Calculated properties

## Re3CrB2 [Fmm2]
r²SCAN results
formation energy per atom: -0.25 eV/atom

## Bi2Yb2Na2F [I4/mmm]
r²SCAN results
formation energy per atom: -1.39 eV/atom

## Sc4Be3Ge4 [P3m1]
r²SCAN results
formation energy per atom: -0.60 eV/atom

## alpha-titanium monoxide [C2/m]
r²SCAN results
formation energy per atom: -2.75 eV/atom
experimental value: formation enthalpy -542.6 kJ/mol (298 K, Kubaschewski thermochemical tables)

## Al3Ni6Si [R3m]
r²SCAN results
formation energy per atom: -0.53 eV/atom

## LiMnO5S [P-1]
r2SCAN+U results
formation energy per atom: -1.91 eV/atom

## yttrium oxyfluoride [P2_1/c], without spin polarization
r2SCANh results
formation energy per atom: -4.24 eV/atom
experimental value: YOF (R-3m): formation enthalpy -1235 kJ/mol (powder, 298 K, oxide melt drop solution calorimetry)

## arsenic(III) oxide [C2]
r2SCAN+D4 results
formation energy per atom: -1.27 eV/atom
experimental value: As2O3 (phase not stated): formation enthalpy -157 kcal/mol (298 K)

## Fe2Cs2O3Se [P-6m2]
r²SCAN results
formation energy per atom: -1.58 eV/atom

## KGeOsO5 [C2/c]
r²SCAN results
formation energy per atom: -1.53 eV/atom

## MoTa2Ti3B4 [Amm2]
r²SCAN results
formation energy per atom: -0.71 eV/atom

## CrLiKO4 [I222]
r²SCAN results
formation energy per atom: -2.08 eV/atom